PBE0 run on rock-salt MgO finished: total magnetic moment per atom = 0.0 μB per atom
r2SCAN+rVV10 run on α-Hg (R-3m) finished: theoretical density = 13.37 g/cm³, cohesion energy = 0.74 eV atom⁻¹, density of states at the Fermi energy = 0.293 per eV per atom [observed: density = 14.19 g/cm³ (solid), cohesive energy = 68 kJ/mol (solid)]
HSE06 without dispersion (on r2SCAN+rVV10's structures) run on BiScTe3 (No. 160), scheme: MBD-FI, parts: layers finished: exfoliation energy (HSE06, no vdW correction) = 5.1 meV Å⁻²
r²SCAN run on UZr2N3 (No. 12) finished: E_f = -1.8 eV atom⁻¹
r²SCAN run on PdGa24B7N32 (No. 1) finished: theoretical density = 5.81 g/cm³, energy above the convex hull of competing phases = 266 meV atom⁻¹, cohesion energy = 4.73 eV atom⁻¹
r2SCAN+rVV10 run on Tb2PdGe2 (No. 12) finished: theoretical density = 9.16 g/cm³, energy above the convex hull of competing phases = 15 meV atom⁻¹, density of states at the Fermi energy = 0.43 per eV per atom
r²SCAN run on Zn8RhTi7N16 (No. 1) finished: E_f = -0.8 eV atom⁻¹
r2SCAN+D4 run on CuAlP2S6 (No. 14) finished: elastic shear modulus = 22 GPa, Young's modulus of elasticity = 55 GPa
r2SCAN+rVV10 run on zinc-blende BSb, nonmagnetic calculation finished: theoretical density = 6.14 g/cm³, cohesion energy = 4.25 eV atom⁻¹
r²SCAN run on Zr15VSi16 (Cm) (remark: the magnetic order is undecided) finished: total magnetic moment per atom = 0.0 μB per atom
r2SCAN+rVV10 run on PdIn24As7Se24 (P1) finished: E_f = -0.5 eV atom⁻¹
r2SCAN+rVV10 run on Y2Zn15Ga2 (No. 166) finished: bulk elastic modulus = 97 GPa
r2SCAN+U run on Ni16MnSn15O48 (No. 146) (remark: the magnetic order is undecided) finished: largest atom-resolved magnetic moment = 2.67 μ_B, magnetic polarization J = 0.04 T, energy of the lowest non-ferromagnetic order relative to the ferromagnetic state = -4 meV per magnetic atom
the study of doping limits (r2SCAN, against HSE06's band edges) run on Zn3BeTe4 (No. 121) finished: p-type dopability limit above the valence band edge = -0.63 eV, E_C − E_F at the n-type doping limit = 0.94 eV
r2SCAN+rVV10 run on C40 HfSn2 finished: E_f = -0.3 eV atom⁻¹
r²SCAN run on Ca5Sn3O (111) (No. 140) finished: vacuum work function = 3.0 eV
r²SCAN run on BaGa(BO3)F2 (P63/m) finished: atomic volume = 12 A^3/atom [observed: volume = 12.54 Å³/atom (diffraction)]
HSE run on MoO3 (Pbcn) finished: atomic volume = 14 A^3/atom [observed: MoO3 (Pnma): volume = 12.69 Å³/atom (diffraction)]
r²SCAN run on TiO(SO4) (No. 15), (010) face finished: ionization potential = 8.4 eV
r2SCAN+rVV10 run on AgIn2SbTe2 (I-4m2) finished: atomic volume = 34 A^3/atom
a hybrid's calculation of manganese's light (HSE06 ΔSCF on r2SCAN+U's structure, scaled to measurement) run on Ca2InCl5 (No. 14) finished: photon energy of Mn(II) emission = 2.07 eV
r²SCAN run on Ni8Pd3As4 (Fm-3m) finished: total magnetic moment per atom = 0.0 μB per atom
r²SCAN run on Dy2Be2GeO7 (No. 113) finished: atomic volume = 11 A^3/atom [observed: volume = 11.06 Å³/atom (diffraction)]
DD-r2SCANH with spin-orbit coupling run on Cd5Te4S (I-4) finished: calculated E_g = 1.7 eV